Computed values

MgO$_{4}$Zn$_{3}$ [P3m1], -3% strain along [0001], no Poisson relaxation
functional: GW (G0W0@PBE)
calculated min. direct gap: 2.688 eV
observed: Mg0.25Zn0.75O (alloy, wurtzite, P63mc): band gap = 3.8 eV (film, 300 K, optical absorption)

Al$_{2}$Ga$_{4}$InN$_{8}$Y [Pm], +2.4% strain along [100], no Poisson relaxation
functional: DFT-PBE
calculated min. direct gap: 1.394 eV

HfZrO4 [R-3m]
functional: DFT-PBEsol
average volume per atom: 11 Å³/atom

Se$_{2}$Sn, ultrathin sheet, at the lattice parameters of SnS$_{2}$
functional: rev-vdW-DF2
remark: without LO-TO splitting
highest-frequency Γ mode without LO–TO splitting: 264 cm⁻¹

CrTi2N3 [P-3m1]
functional: MACE-MPA-0 (machine-learned potential)
lowest zone-center optical phonon frequency (negative if imaginary): 152.0 cm⁻¹

WNb2CrN4 [P-3m1]
functional: SevenNet-0 (machine-learned potential)
remark: not the ground state
average volume per atom: 10 Å³/atom

GaMgNi$_{4}$ [P$\bar{6}$m2], at a pressure of 10 GPa
functional: revPBE
average volume per atom: 12 Å³/atom

Ta2Nb4C3 [Cm]
functional: MACE-MPA-0 (machine-learned potential)
formation enthalpy: -0.6 eV per atom